Calculated properties

crystal & symmetry & case & theory & result & experimental value \\
\hline
CdHgSeTe & Pmm2, No. 25 & - & r2SCAN meta-GGA & unit-cell edge length a 4.515 Å; lattice constant b 4.518 Å; c 6.330 Å; density 6.682 g/cm^3; mean nearest-neighbor separation 2.724 Å; shortest Hg–neighbor distance in the first coordination shell 2.718 Å & - \\
Hg₅ZnSe₅Te & P3, No. 143 & biaxial ε∥ = +2%, (0001) plane & r2SCAN meta-GGA & unit-cell edge length a 7.690 Å; c 7.036 Å; density 7.332 g/cm^3; mean nearest-neighbor separation 2.628 Å; shortest Zn–neighbor distance in the first coordination shell 2.489 Å; maximum first-shell Zn–neighbour separation r_max 2.510 Å & - \\
Cs₂KNi₂F₇ & I4/mmm, No. 139 & - & PBE+U & unit-cell edge length a 4.176 Å; c 23.03 Å & - \\
Hf3C2Sb & P63/mmc & +1.5% biaxial strain in the (0001) plane & r2SCAN meta-GGA & unit-cell edge length a 3.411 Å; c 18.94 Å; density 11.85 g/cm^3; mean nearest-neighbor separation 2.407 Å; shortest Hf–neighbor distance in the first coordination shell 2.263 Å; maximum first-shell Hf–neighbour separation r_max 2.395 Å & - \\
SiSe2 & Ibam & -1.5% uniaxial strain along [100] & HSE06+D3 & unit-cell edge length a 5.796 Å; lattice constant b 10.55 Å; c 5.851 Å; density 3.452 g/cm^3; mean nearest-neighbor separation 2.275 Å; shortest Si–neighbor distance in the first coordination shell 2.275 Å & SiSe2 (Ibam): a = 6.003 Å (quoted from Pearson's Handbook, on the paper's own axes); unstrained SiSe2 (Ibam): density 3.65 g/cm³ \\
Ti₂Ni₂SiGe & P2₁/m, No. 11 & - & r2SCAN meta-GGA & unit-cell edge length a 6.180 Å; lattice constant b 3.678 Å; c 7.039 Å; density 6.515 g/cm^3; mean nearest-neighbor separation 2.406 Å; β (conventional cell) 90.52 ° & - \\
TaWMoN₃ & R3, No. 146 & uniaxially strained by +0.75% along [0001] & r2SCAN meta-GGA & unit-cell edge length a 4.960 Å; c 17.48 Å; density 13.45 g/cm^3; mean nearest-neighbor separation 2.190 Å; shortest N–neighbor distance in the first coordination shell 2.184 Å; maximum first-shell N–neighbour separation r_max 2.225 Å & - \\
ordered Ge₁.₅Si₁.₅N₄ & R3, No. 146 & biaxial ε∥ = -0.75%, (0001) plane & GGA-PBEsol & unit-cell edge length a 9.307 Å; c 5.780 Å; density 4.759 g/cm^3; mean nearest-neighbor separation 1.759 Å; shortest N–neighbor distance in the first coordination shell 1.730 Å; maximum first-shell N–neighbour separation r_max 1.854 Å & - \\